* TlBeBr₃ [No. 12], (001) surface, 10.8 Å thick film: PBEsol theoretical band gap 3.52 eV
* ThCs₂I₆ [No. 164], (0001) surface, 6.8 Å thick film: HISS ionization potential 6.96 eV
* NiRh₂ [No. 59], (001) surface, 15.5 Å thick film: HSE03 (remark: doubtful: it includes the strain energy of another functional's geometry) surface energy 1.81 J/m²
* MgZn5S3Te3 [P3m1], neutral Zn-on-Te antisite (site 1 of 3), 36-atom cell: PBEsol theoretical gap between filled and empty levels 0.000 eV
* melilite-type Y₂Be₂SiO₇, (100) surface, 7.3 Å thick film: HISS theoretical band gap 6.18 eV
* LuBiO2 [R-3m]: vdW-DF-cx formation energy -2.54 eV per atom
* SnInSc₄C₂ [No. 187]: PBEsol density of states within about 0.4 eV of the Fermi level 0.473 states/eV per atom
* Al₃In₄P₄As₃ [No. 8], Se_As (site 2 of 3), 1 out of 9: SevenNet-0 (machine-learned potential) substitution energy -0.49 eV
* ZrTeS4 [P2/m], sheet, 4 layers: rVV10 (remark: doubtful) mean electron effective mass 0.38 electron masses
* TaAsTe [No. 71]: PBEsol density of states within about 0.2 eV of the Fermi level 0.517 states/eV per atom, shear modulus (Hill average) 61.87 GPa, Young's modulus (Hill average) 156.7 GPa, Poisson's ratio (Hill average) 0.266, longitudinal speed of sound in a polycrystal 4.329 km/s, transverse speed of sound in a polycrystal 2.443 km/s
* Cu2HgI4 [P-42m], neutral I vacancy, 28-atom cell, from the pure elements: GAM (remark: doubtful: it includes the strain energy of another functional's geometry) formation energy 1.04 eV
* VHf₃C₄ [No. 221], neutral Vac_Hf, supercell size: 32 atoms, reference: pure elements: BEEF-vdW (remark: doubtful: it includes the strain energy of another functional's geometry) formation energy 7.36 eV
* CaH12O6Cl2 [P321], neutral Cl vacancy, 42-atom cell, from the pure elements: PBEsol formation energy 4.29 eV
* Ga₂In₃P₂Sb₃ [No. 160], (112̄0) surface, 4.3 Å thick film: PBEsol theoretical band gap 1.30 eV
* Al₅NiCoRu₃ [No. 99], (110) surface, 8.3 Å thick film: MACE-MPA-0 (machine-learned potential) surface energy 2.08 J/m²
* Mg2Au2Ag [P4/mbm]: SevenNet-0 (machine-learned potential) shear modulus (Hill average) 16.83 GPa, Young's modulus (Hill average) 46.81 GPa, elastic constant C11 98.95 GPa, elastic constant C12 80.11 GPa, elastic constant C13 62.30 GPa, elastic constant C33 69.70 GPa
* Al₂VCl₈ [No. 15]: r2SCAN+D3(BJ) largest spin moment on one atom 2.608 μB
* Ni3C [P6322], (11-20) surface, 4.5 Å film: PBEsol work function 4.78 eV
* PdPtHfSc [No. 216], neutral V_Hf, supercell size: 32 atoms, reference: pure elements: PBEsol (remark: doubtful) formation energy 1.07 eV
* RuAs₃ [No. 2], (001) surface, 3.9 Å thick film: PBEsol work function 4.80 eV
* AgIn4 [I4/m], (110) surface, 4.9 Å film: PET-OMAD-S (machine-learned potential) surface energy 0.49 J/m²
* SnInSr₂ [No. 11]: r²SCAN density of states within about 0.2 eV of the Fermi level 0.525 states/eV per atom
* B1 potassium iodide: PET-OMAD-S (machine-learned potential) volume 43.0 Å³ per atom [measured: volume 44.09 Å³/atom (diffraction)]
* Cd2Hg2Se3Te [P1], Ag substituting for Hg (next to 2 Se and 2 Te), 1 in 8: HSE06 substitution energy 0.92 eV
* PtNb₂, (101)-oriented film, ~12 Å thick, outermost Nb replaced by V: r²SCAN net magnetic moment 0.23 μB per atom
* HgAgSI [No. 19], Te_I, 1 out of 8: r2SCAN+rVV10 substitution energy 1.89 eV
* GaSc [No. 63], (100) surface, 7.9 Å thick film: r²SCAN density of states within about 0.2 eV of the Fermi level 0.991 states/eV per atom
* Ga₆Mn₅ [No. 71], (001) surface, 17.7 Å thick film: HSE06 theoretical band gap 0.00 eV
* Y2PdGa7 [P-4m2], neutral Ga-on-Y antisite, 30-atom cell, from the pure elements: TM (remark: doubtful: it includes the strain energy of another functional's geometry) formation energy 2.88 eV
* Pd₂BaS₄ [No. 11], Sb_S (next to 1 S), 1 out of 16: LDA net spin moment of the cell 0.944 μB, largest spin moment on one atom 0.214 μB
* Cu₄ZrYSi₄ [No. 123]: MACE-MPA-0 (machine-learned potential) shear modulus (Hill average) 69.76 GPa, Young's modulus (Hill average) 177.8 GPa, elastic constant C11 209.4 GPa, elastic constant C12 67.89 GPa, elastic constant C13 98.04 GPa, elastic constant C33 243.8 GPa
* D019 Fe₃Ge: r²SCAN formation energy -0.04 eV per atom